Computed values

| crystal | symmetry | system | method | result | measured |
|---|---|---|---|---|---|
| aluminum nitride (AlN) | R3m, No. 160 | (111) biaxial strain, ε∥ = +2.25% | DFT (PBEsol) | a-axis lattice constant 3.165 angstrom; unit-cell parameter c 7.521 angstrom | - |
| InAl₃N₄ | P3m1, No. 156 | - | DFT (PBEsol) | a-axis lattice constant 3.206 angstrom; unit-cell parameter c 10.46 angstrom | - |
| In₂MnFeO₆ | P6̄m2, No. 187 | - | DFT (PBEsol) | a-axis lattice constant 3.350 angstrom; unit-cell parameter c 12.03 angstrom | - |
| trigonal lithium niobate | - | - | DFT (PBEsol) | a-axis lattice constant 5.134 angstrom; unit-cell parameter c 13.83 angstrom | a = 5.152, c = 13.834 Å (powder XRD) |
| MnNiCl₂Br₂ | C2/m, No. 12 | - | rVV10 | a-axis lattice constant 12.21 angstrom; unit-cell parameter b 3.678 angstrom; unit-cell parameter c 6.382 angstrom; crystal density 4.030 g cm⁻³; average distance from each atom to its closest neighbor 2.517 angstrom; angle β between the conventional lattice vectors a and c 98.10 ° | - |
| B20 cobalt monosilicide | - | - | DFT (PBE) | a-axis lattice constant 4.441 angstrom; crystal density 6.599 g cm⁻³; average distance from each atom to its closest neighbor 2.323 angstrom; minimum atomic pair distance r_min 2.323 angstrom | a = 4.447 Å (FeSi type (B20), X-ray diffraction), density 6.65 g/cm³ (cubic) |
| ditungsten boride (W₂B) | I4/mcm, No. 140 | Fe_W, biaxial ε∥ = -2% on (001), doping level 1/16 | DFT (PBE) | a-axis lattice constant 5.470 angstrom; unit-cell parameter c 4.824 angstrom; mean distance between the dopant and its 15 nearest neighbours 2.716 angstrom; relative variation of the volume per atom -1.306 % | - |
| K3GaO3 | C2/m | Ba substituting for K (6-fold site), 1 in 12 | DFT (PBEsol) | a-axis lattice constant 7.151 angstrom; unit-cell parameter b 11.23 angstrom; unit-cell parameter c 6.472 angstrom; relative variation of the volume per atom 3.565 % | - |